Computed values

Calculations on alpha-Mg$_3$Sb$_2$ with SevenNet-l3i5+D3(BJ) (machine-learned potential) yield an incompressibility of 47 GPa. When it is measured, the bulk modulus is 38 GPa (trigonal CaAl2Si2-type, 300 K, equation of state fit to powder XRD).